| compound | symmetry | case | lab value | functional | remark | average volume per atom [Å3/atom] |
|---|---|---|---|---|---|---|
| rhombohedral BaTiO3 | R3m, No. 160 | - | volume = 12.84 Å³/atom (diffraction) | WC | - | 12.8 |
| ordered Ga0.5Al0.5N | P3m1, No. 156 | - | - | GGA-PBEsol | - | 10.9 |
| Sc3In2Al3N8 | Cm, No. 8 | Cm order with 67% unlike pairs | - | GGA-PBEsol | - | 10.8 |
| Zr3TiO8 | P-4m2 | at 2.5 GPa | - | PET-OMAD-S (machine-learned potential) | - | 10.6 |
| Al4NPAs2 | Cm, No. 8 | +3% biaxial strain in the (001) plane | - | MACE-MPA-0 (machine-learned potential) | - | 19.3 |
| W2C | Pnnm | - | - | r²SCAN | - | 12.5 |
| AuCuAl4 | Cccm, No. 66 | -2.4% uniaxial strain along [100] | - | EAM (force field) | doubtful: it relaxed to a cell whose proportions differ from the given one's by over 8% | 17.2 |
| Fe | I4/mmm | -1.6% uniaxial strain along [100] | unstrained Fe (Im-3m): volume = 11.76 Å³/atom (298 K, diffraction) | LDA | - | 9.9 |
| SrTiSi2 | Pmc21 | at 2 GPa | - | PET-OMAD-S (machine-learned potential) | - | 20.9 |
| ordered Sn1.5Si0.5Pb | P3m1, No. 156 | - | - | MACE-MPA-0 (machine-learned potential) | - | 35.0 |
| LaYGa2O6 | I-42m, No. 121 | - | - | GGA-PBEsol | - | 11.3 |
| B2 W0.5Mo0.5 | - | - | - | PET-MAD-S 1.6 (machine-learned potential) | - | 15.9 |